## Fe3Pt (P4/mmm)
DFT-PBEsol results
net spin moment: 2.16 Bohr magnetons per atom
measured: Fe3Pt (Cu3Au type, Pm-3m): saturation moment per atom = 2.24 μB (0 K, ordered state)

## MgCd3S4 (P21/m)
MACE-MPA-0 (machine-learned potential) results
formation enthalpy: -0.73 eV per atom

## Zr5Al3 (I4/mcm), -0.75% uniaxial strain parallel to [001]
DFT-PBEsol results
calculated E_gap: 0.00 eV

## TaTiCo3Cu (R3m)
DFT-r2SCAN results
remark: doubtful: the cells may be in different spin or electronic states, so their differences needn't come from the stated change
formation enthalpy: -0.04 eV per atom

## MgHgCd2Te4 (R3m)
DFT-HSE06 results
calculated density: 5.703 g/cc
mean nearest-neighbour distance: 2.826 angstrom
a-axis length: 4.629 angstrom
lattice parameter c: 45.20 angstrom
mean bond length between the Cd site and its 4 nearest neighbours: 2.839 angstrom

## Ga4NP2As (Cm), +3% uniaxial strain parallel to [001]
SOGGA results
energy difference ΔE with respect to the unstrained lattice: 6.801 meV per atom
σ (uniaxial, tension positive): 3.997 GPa

## ErSb2O4Cl (P4/mmm)
BLYP+U results
V/N: 17.1 Å³ per atom

## Ir2NiSn (P4/mmm)
DFT-r2SCAN results
formation enthalpy: -0.01 eV per atom

## AuSnSb (F-43m)
DFT-r2SCAN results
remark: doubtful
density of states within about 0.4 eV of the Fermi energy: 0.308 states/eV per atom

## TiMoTaSe6 (P3m1)
HISS results
calculated E_gap: 0.00 eV

## Pt3AgCd2 (P4/mmm)
DFT-PBEsol results
bulk modulus K: 177 GPa

## Cs2AuAs (Cmcm)
DFT-HSE06 results
θD from the mean sound velocity: 89.42 K

## Mo2CrTaN4 (P-3m1), on the lattice of Mo2CrRuN4
r2SCAN+rVV10 results
density of states within about 0.2 eV of the Fermi energy: 0.432 states/eV per atom

## ZrVSnSe6 (P3m1)
rev-vdW-DF2 results
net spin moment: 0.12 Bohr magnetons per atom

## Zr3Sn (P6_3/mmc)
PBEsol+SOC results
density of states within about 0.2 eV of the Fermi energy: 0.862 states/eV per atom

## Co2Ag2Ir3 (Cm), +1.6% (001) biaxial strain, out-of-plane dimension fixed
DFT-r2SCAN results
calculated E_gap: 0.00 eV

## CsMnOSe (P4/nmm), cell parameters taken from TlMnOSe
BEEF-vdW results
net spin moment: 1.00 Bohr magnetons per atom

## FeNb2Ga2 (P4/mbm)
PET-OMat-S (machine-learned potential) results
formation enthalpy: -0.13 eV per atom

## Hg2Zn2STe3 (Pmmm)
GAM results
formation enthalpy: 0.16 eV per atom

## Ir7Ni2 (P-31m)
HISS results
V/N: 13.2 Å³ per atom

## Hf3S2Se2Te2 (P3m1), [1-100], [0001] shear strain component = +5.4%
r2SCAN+D3(BJ) results
mean nearest-neighbour distance: 2.651 angstrom
shortest Hf–neighbor distance in the first coordination shell: 2.529 angstrom
distance from hafnium to the furthest atom in its first coordination sphere: 2.871 angstrom

## cubic double perovskite Ba2ZnWO6
MACE-MPA-0 (machine-learned potential) results
remark: without LO-TO splitting
highest-frequency Γ mode without LO–TO splitting: 776 cm^-1
measured: highest zone-centre phonon = 822 cm⁻¹ (powder, Raman)

## In2B2Al3As7 (R3m)
PET-OMat-S+D3(BJ) (machine-learned potential) results
V/N: 21.7 Å³ per atom

## CaZnGe2O6 (R-3)
MACE-MPA-0 (machine-learned potential) results
bulk modulus K: 105 GPa